Simulation summary

When H4NBr (P4/nmm) is measured, the volume is 11.70 Å³/atom (diffraction). Within r²SCAN+D3(BJ), γ-H4NBr (P4/nmm) is found to have a volume of 10.7 Å³/atom. In experiments on SrHfO3 (Pnma), the formation enthalpy is -426.26 kcal/mol (298 K). Within DFT (LDA), SrHfO3 (Ima2) (remark: doubtful: it includes the strain energy of another functional's geometry) is found to have a formation energy of -3.61 eV/atom. A neutral Pt-site vacancy (site 2 of 4) in Ca2Pt7GaSi3 (I-4m2) (simulation box of 26 atoms) was studied in DFT (r2SCAN), where its mean outward shift of the defect site's first shell of neighbours equals 0.040 Å and its largest shift of a host atom equals 0.064 Å. A neutral Ba-site vacancy in BaZn3Ga (I4mm) (simulation box of 25 atoms) was studied in DFT (r2SCAN), where its mean outward shift of the defect site's first shell of neighbours equals -0.075 Å and its largest shift of a host atom equals 0.267 Å. Within optB88-vdW, a Zn dopant on an Ag site in RaAgSF (P4/nmm) (1/8 substitution) (remark: doubtful: it includes the strain energy of another functional's geometry) is found to have a substitution energy of 0.43 eV. OsRuP4 (P2/m) was studied in DFT (PBEsol), where its lowest optical phonon at the zone centre (negative if imaginary) equals 174.3 cm⁻¹. La3CuO6 (P2/m) was studied in DFT (r2SCAN), where its formation energy equals -2.97 eV/atom. Within rVV10, a neutral Mg-site vacancy in MgWPt2 (P4/mmm) (simulation box of 32 atoms) is found to have a density of states within about 0.4 eV of the Fermi level of 0.484 states/eV per atom.